Calculated properties

* AsGa4N2Sb in #156: r²SCAN density 5.930 g/cm³, mean distance to the nearest neighbour 2.217 Å, lattice constant a 3.269 Å, lattice constant c 15.24 Å, mean distance from the N site to its 4 nearest neighbours 1.981 Å
* MgCd4Te5 in R3m, +1.5% uniaxial strain along [1-100]: HSE06 volume 35.2 Å³ per atom
* GaHfTi2 in #47: PBEsol density of states within about 0.2 eV of the Fermi level 1.195 states/eV per atom, mean Fermi velocity 2.608 10⁵ m/s, shear modulus (Hill average) 52.03 GPa, Young's modulus (Hill average) 136.1 GPa, Drude plasma energy (mean over directions) 4.368 eV, resistivity times mean free path, ρλ (mean over directions) 9.077 10⁻¹⁶ Ω m²
* Be2HgZnSe4 in Cm, +1.8% shear strain between [100] and [010]: PBEsol energy relative to the unstrained cell 0.533 meV/atom, shear stress 0.453 GPa
* AgRuTiY in #99: r²SCAN density 7.697 g/cm³, mean distance to the nearest neighbour 2.772 Å, lattice constant a 3.208 Å, lattice constant c 7.245 Å, mean distance from the Ti site to its 13 nearest neighbours 2.920 Å
* magnesium orthosilicate (Mg2SiO4) in #164, +3.6% strain along [11-20], no Poisson relaxation: rigid-ion Morse (force field) energy relative to the unstrained cell 5.866 meV/atom, uniaxial stress, positive in tension 4.511 GPa
* C4HfNb2Ta in #25: PET-OMat-S (machine-learned potential) formation energy -0.69 eV per atom
* BeZnGe2As4 in I-4, +1% uniaxial strain along [110], other dimensions held: r²SCAN lowest optical phonon at the zone centre (negative if imaginary) 91.07 cm⁻¹
* CaLi2P2Sr in #164: r²SCAN hole mass (harmonic mean over directions) 0.299 m_e
* C3NNb4 in #65: LDA density of states within about 0.2 eV of the Fermi level 0.308 states/eV per atom
* lanthanum orthoantimonate (LaSbO4) in #15: TM formation energy -2.51 eV per atom
* K7TaO6 in R3: PBEsol lowest optical phonon at the zone centre (negative if imaginary) 18.97 cm⁻¹, mean electronic relative permittivity 3.416, long-wavelength refractive index (mean over directions) 1.848, birefringence (extraordinary less ordinary index) -0.066
* 3R-tantalum disulfide in #160, ε_[0001] = -1%, uniaxial: HSE06+D3(BJ) calculated band gap 0.00 eV
* MAX-phase CGaZr2: r²SCAN+SOC volume 17.0 Å³ per atom
* Sn3GeS8 in P1: PET-MAD-S 1.6 (machine-learned potential) volume 28.2 Å³ per atom
* ordered Ta0.75Nb0.25Te2 in #166: HSE06+D3(BJ) (remark: without LO-TO splitting) highest zone-center phonon frequency 265 cm⁻¹
* CaClO in #12: MN15-L (remark: doubtful) hole mass (harmonic mean over directions) 2.673 m_e
* ordered Ge0.5Si0.5O2 in #65, +2% biaxial strain parallel to (001), zero out-of-plane strain: r²SCANh calculated band gap 4.51 eV
* Cl2Fe2OS2Sr2 in #139: r²SCAN volume 19.4 Å³ per atom
* ordered In0.25Ga0.75P in #25: WC calculated smallest direct gap 1.217 eV
* F5Fr2Zn in #123, ε_[110] = +1%, uniaxial: PET-MAD-S 1.6 (machine-learned potential) (remark: without LO-TO splitting) highest zone-center phonon frequency 371 cm⁻¹
* Si2S3O in C2, +1% biaxial strain in the (010) plane: r²SCAN (remark: without LO-TO splitting) highest zone-center phonon frequency 958 cm⁻¹
* Cl6RbRe in #148, +1% equibiaxial strain in (10-10): optB88-vdW net magnetic moment 0.25 μB per atom
* BaCl6Rh in #166: AM05 density of states within about 0.2 eV of the Fermi level 0.833 states/eV per atom, spin polarisation near the Fermi level -18.76 %, largest spin moment on one atom 0.259 μB
* ordered SnS0.25Te0.75 in #166: SCAN formation energy -0.24 eV per atom
* molybdenum diphosphide (MoP2) in #12, under an applied pressure of 3 GPa: SevenNet-l3i5 (machine-learned potential) volume 14.6 Å³ per atom
* AgCu2Ir in #123, under an applied pressure of 10 GPa: r²SCAN+SOC volume 13.0 Å³ per atom
* C2SZr3 in #194: r²SCAN formation energy -1.43 eV per atom
* B2LaMo2N2Y in #99: r²SCAN calculated band gap 0.00 eV
* In in I4/mmm: r²SCAN volume 26.3 Å³ per atom [observed: volume 26.02 Å³/atom (diffraction)]
* baddeleyite-type hafnium oxide: PBE0-1/3 calculated band gap 7.18 eV [observed: band gap 5.8 eV (monoclinic)]
* germanium (Ge) in #65: PBEsol mean distance to the nearest neighbour 2.639 Å, lattice constant b 4.878 Å, lattice constant c 2.639 Å, mean distance from the Ge site to its first shell of neighbours 2.870 Å